First-principles data

rhombohedral MgZnGe$_2$O$_6$ (R3), -2.4% [11-20] uniaxial strain | DFT (PBEsol) | lattice constant c: 13.90 Å | mass per unit volume: 5.622 g/cm^3 | mean nearest-neighbour distance: 1.891 Å | shortest Zn nearest-neighbour distance: 1.974 Å | first-shell Zn bond distance (max.): 1.994 Å | average lateral strain: 0.761 %
trigonal AgLiClBr (P3m1), +1% (10-10) biaxial strain | DFT (PBE) | lattice constant c: 7.042 Å | mass per unit volume: 3.592 g/cm^3 | mean nearest-neighbour distance: 2.533 Å | shortest Li nearest-neighbour distance: 2.480 Å | first-shell Li bond distance (max.): 2.595 Å | ε$_{zz}$ (z normal to the (10-10) plane): -1.331 %
hexagonal RhPtCu$_6$ (P-6m2), -1% (10-10) biaxial strain | DFT (PBE) | lattice constant c: 4.230 Å | mass per unit volume: 11.02 g/cm^3 | mean nearest-neighbour distance: 2.591 Å | shortest Cu nearest-neighbour distance: 2.576 Å | first-shell Cu bond distance (max.): 2.731 Å | ε$_{zz}$ (z normal to the (10-10) plane): 1.269 %
tetragonal Li$_6$NBr$_3$ (I4/m), -1.5% [100] uniaxial strain | DFT (PBE) | lattice constant c: 8.960 Å | mass per unit volume: 2.749 g/cm^3 | mean nearest-neighbour distance: 2.147 Å | shortest Li nearest-neighbour distance: 1.907 Å | first-shell Li bond distance (max.): 1.926 Å | average lateral strain: 0.304 %
tetragonal bilayer strontium ruthenate (Sr$_3$Ru$_2$O$_7$) (I4/mmm), -2% [100] uniaxial strain | DFT (PBE) | lattice constant c: 20.59 Å | mass per unit volume: 6.019 g/cm^3 | mean nearest-neighbour distance: 2.126 Å | shortest Sr nearest-neighbour distance: 2.458 Å | first-shell Sr bond distance (max.): 2.820 Å | average lateral strain: 0.419 % [experimental value: unstrained Sr3Ru2O7 (I4/mmm): a = 3.88, c = 20.68 Å]
tetragonal CaNiGeH (P4/nmm), -0.5% (100) biaxial strain | DFT (PBEsol) | lattice constant c: 7.523 Å | mass per unit volume: 4.896 g/cm^3 | mean nearest-neighbour distance: 2.297 Å | shortest H nearest-neighbour distance: 2.274 Å | first-shell H bond distance (max.): 2.280 Å | ε$_{zz}$ (z normal to the (100) plane): 0.246 % [experimental value: unstrained CaNiGeH (P4/nmm): a = 4.004, c = 7.765 Å (diffraction)]
Rb2CsScF6 (No. 87), under biaxial strain of -2.4% in the (110) plane | r2SCAN meta-GGA | lattice constant c: 9.472 Å | mass per unit volume: 3.843 g/cm^3 | mean nearest-neighbour distance: 2.245 Å | shortest Rb nearest-neighbour distance: 2.797 Å | first-shell Rb bond distance (max.): 2.839 Å | ε$_{zz}$ (z normal to the (110) plane): 2.595 %
tetragonal AuAg$_9$In$_2$ (P4/mmm), -2.4% (100) biaxial strain | DFT (PBEsol) | lattice constant c: 11.87 Å | mass per unit volume: 11.32 g/cm^3 | mean nearest-neighbour distance: 2.817 Å | shortest Au nearest-neighbour distance: 2.792 Å | first-shell Au bond distance (max.): 2.941 Å | ε$_{zz}$ (z normal to the (100) plane): 3.221 %
orthorhombic Mn$_2$Au (Cmcm) | DFT (PBEsol) (remark: doubtful) | lattice constant c: 4.045 Å | first-shell Mn bond distance (max.): 2.894 Å
hexagonal gallium phosphide, +0.8% (10-10) biaxial strain | DFT (PBE) | lattice constant c: 6.445 Å | mass per unit volume: 3.964 g/cm^3 | mean nearest-neighbour distance: 2.383 Å | shortest Ga nearest-neighbour distance: 2.383 Å | first-shell Ga bond distance (max.): 2.407 Å | ε$_{zz}$ (z normal to the (10-10) plane): -0.395 % [experimental value: GaP (P63mc): a = 3.842, c = 6.335 Å (nanostructure, synchrotron X-ray diffraction); unstrained GaP (cubic, F-43m): density 4.138 g/cm³ (300 K)]
rhombohedral MnFe$_2$Co (R-3m), +1% [11-20] uniaxial strain | DFT (PBE) (remark: doubtful) | lattice constant c: 24.43 Å | mass per unit volume: 8.491 g/cm^3 | mean nearest-neighbour distance: 2.489 Å | shortest Co nearest-neighbour distance: 2.492 Å | first-shell Co bond distance (max.): 2.519 Å | average lateral strain: -0.257 %
tetragonal lutetium niobate (LuNbO$_4$) (P-4m2), at a pressure of 5 GPa | DFT (PBEsol) (remark: doubtful) | lattice constant c: 5.171 Å
In2GaAlP4 (I-4), +1% biaxial strain in the (100) plane | DFT (PBEsol) | lattice constant c: 11.38 Å | mass per unit volume: 4.089 g/cm^3 | mean nearest-neighbour distance: 2.416 Å | shortest Ga nearest-neighbour distance: 2.371 Å | first-shell Ga bond distance (max.): 2.372 Å | ε$_{zz}$ (z normal to the (100) plane): -1.045 %
SrMn2BiO6 (I4mm), -3.6% uniaxial strain along [100] | r2SCAN meta-GGA | lattice constant c: 7.890 Å | mass per unit volume: 7.316 g/cm^3 | mean nearest-neighbour distance: 2.016 Å | shortest Sr nearest-neighbour distance: 2.633 Å | first-shell Sr bond distance (max.): 2.822 Å | average lateral strain: 0.990 %
tetragonal PZT 50/50 (Pb$_2$ZrTiO$_6$) (P4mm), +0.8% [100] uniaxial strain | DFT (PBEsol) | lattice constant c: 4.243 Å | mass per unit volume: 7.951 g/cm^3 | mean nearest-neighbour distance: 2.041 Å | shortest Ti nearest-neighbour distance: 1.759 Å | first-shell Ti bond distance (max.): 1.968 Å | average lateral strain: -0.297 %
trigonal AlGa$_2$SbAs$_2$ (P3m1), +3% (10-10) biaxial strain | DFT (PBEsol) | lattice constant c: 10.41 Å | mass per unit volume: 4.709 g/cm^3 | mean nearest-neighbour distance: 2.515 Å | shortest As nearest-neighbour distance: 2.492 Å | first-shell As bond distance (max.): 2.538 Å | ε$_{zz}$ (z normal to the (10-10) plane): -1.824 %
hexagonal titanium (Ti) (P6/mmm) | DFT (PBEsol) (remark: doubtful) | lattice constant c: 2.793 Å [experimental value: a = 4.627, c = 2.83 Å (polycrystal, X-ray diffraction)]
tetragonal LuMnHg$_2$ (P4/mmm), -1% (100) biaxial strain | DFT (PBEsol) | lattice constant c: 6.746 Å | mass per unit volume: 13.15 g/cm^3 | mean nearest-neighbour distance: 2.911 Å | shortest Mn nearest-neighbour distance: 2.860 Å | first-shell Mn bond distance (max.): 2.860 Å | ε$_{zz}$ (z normal to the (100) plane): 1.352 %
hexagonal Sn$_3$Ge$_3$N$_8$ (P-6), +2% [1-100] uniaxial strain | DFT (PBEsol) | lattice constant c: 3.238 Å | mass per unit volume: 5.685 g/cm^3 | mean nearest-neighbour distance: 1.899 Å | shortest Ge nearest-neighbour distance: 1.833 Å | first-shell Ge bond distance (max.): 1.897 Å | average lateral strain: -0.569 %
rhombohedral CdZnSn$_2$O$_6$ (R3), +3% (10-10) biaxial strain | DFT (PBEsol) | lattice constant c: 14.86 Å | mass per unit volume: 6.718 g/cm^3 | mean nearest-neighbour distance: 2.058 Å | shortest Sn nearest-neighbour distance: 2.032 Å | first-shell Sn bond distance (max.): 2.159 Å | ε$_{zz}$ (z normal to the (10-10) plane): -2.318 %
Li2ClF (P4/mmm), +1.5% uniaxial strain along [100] | DFT (PBE) | lattice constant c: 4.617 Å | mass per unit volume: 2.128 g/cm^3 | mean nearest-neighbour distance: 2.309 Å | shortest Li nearest-neighbour distance: 2.309 Å | first-shell Li bond distance (max.): 2.403 Å | average lateral strain: -0.254 %
tetragonal Ag$_5$FCl$_4$ (I4/mmm), +1% (100) biaxial strain | DFT (PBEsol) | lattice constant c: 5.252 Å | mass per unit volume: 5.663 g/cm^3 | mean nearest-neighbour distance: 2.504 Å | shortest F nearest-neighbour distance: 2.404 Å | first-shell F bond distance (max.): 2.626 Å | ε$_{zz}$ (z normal to the (100) plane): -1.543 %
rhombohedral ScAlN$_2$ (R-3m), +2% (11-20) biaxial strain | DFT (PBE) | lattice constant c: 15.12 Å | mass per unit volume: 4.022 g/cm^3 | mean nearest-neighbour distance: 2.137 Å | shortest N nearest-neighbour distance: 2.105 Å | first-shell N bond distance (max.): 2.245 Å | ε$_{zz}$ (z normal to the (11-20) plane): -0.852 %
hexagonal ErPt$_5$ (P6/mmm), -2.4% [11-20] uniaxial strain | DFT (PBEsol) | lattice constant c: 4.412 Å | mass per unit volume: 18.03 g/cm^3 | mean nearest-neighbour distance: 2.692 Å | shortest Er nearest-neighbour distance: 3.001 Å | first-shell Er bond distance (max.): 3.445 Å | average lateral strain: 0.712 %
beta-quartz silica, -1% (10-10) biaxial strain | r2SCAN meta-GGA | lattice constant c: 5.489 Å | mass per unit volume: 2.457 g/cm^3 | mean nearest-neighbour distance: 1.605 Å | shortest Si nearest-neighbour distance: 1.603 Å | first-shell Si bond distance (max.): 1.606 Å | ε$_{zz}$ (z normal to the (10-10) plane): 1.031 % [experimental value: unstrained SiO2 (high quartz (hexagonal, called α in source), P6222): density 2.533 g/cm³ (high-temperature form); unstrained SiO2 (high-quartz, P6422): a = 5.02, c = 5.48 Å (high-temperature form)]
rorisite (CaFCl) (P4/nmm), +1.2% biaxial strain in the (100) plane | DFT (PBE) | lattice constant c: 7.042 Å | mass per unit volume: 2.913 g/cm^3 | mean nearest-neighbour distance: 2.566 Å | shortest F nearest-neighbour distance: 2.355 Å | first-shell F bond distance (max.): 2.393 Å | ε$_{zz}$ (z normal to the (100) plane): -0.837 % [experimental value: unstrained CaFCl (P4/nmm): a = 3.89, c = 6.81 Å (X-ray diffraction)]
tetragonal Fe$_2$Co$_2$Pd (I4mm), +2.25% (100) biaxial strain | DFT-LDA | lattice constant c: 15.91 Å | mass per unit volume: 9.620 g/cm^3 | mean nearest-neighbour distance: 2.433 Å | shortest Co nearest-neighbour distance: 2.356 Å | first-shell Co bond distance (max.): 2.824 Å | ε$_{zz}$ (z normal to the (100) plane): -2.173 %
Cu2InAlTe4 (I-4), +2.4% uniaxial strain along [110] | DFT (PBEsol) | lattice constant c: 11.97 Å | mass per unit volume: 5.702 g/cm^3 | mean nearest-neighbour distance: 2.597 Å | shortest Te nearest-neighbour distance: 2.552 Å | first-shell Te bond distance (max.): 2.811 Å | average lateral strain: -0.746 %
tetragonal KFe$_2$BiAs (I4mm), +2.25% (100) biaxial strain | DFT (PBEsol) | lattice constant c: 17.14 Å | mass per unit volume: 6.759 g/cm^3 | mean nearest-neighbour distance: 2.612 Å | shortest Fe nearest-neighbour distance: 2.362 Å | first-shell Fe bond distance (max.): 2.695 Å | ε$_{zz}$ (z normal to the (100) plane): -4.204 %
BaSrHf2O6 (P4/mmm), +0.8% uniaxial strain along [100] | DFT (PBEsol) | lattice constant c: 8.237 Å | mass per unit volume: 7.979 g/cm^3 | mean nearest-neighbour distance: 2.226 Å | shortest Ba nearest-neighbour distance: 2.926 Å | first-shell Ba bond distance (max.): 2.963 Å | average lateral strain: -0.147 %
LiCdPO4 (I-4), -1.6% biaxial strain in the (110) plane | DFT (PBE) | lattice constant c: 7.485 Å | mass per unit volume: 3.750 g/cm^3 | mean nearest-neighbour distance: 1.712 Å | shortest Cd nearest-neighbour distance: 2.221 Å | first-shell Cd bond distance (max.): 2.225 Å | ε$_{zz}$ (z normal to the (110) plane): 1.692 %
tetragonal copper gallium oxide (CuGaO$_2$) (P4mm) | PBE+D3(BJ) (remark: doubtful) | lattice constant c: 3.147 Å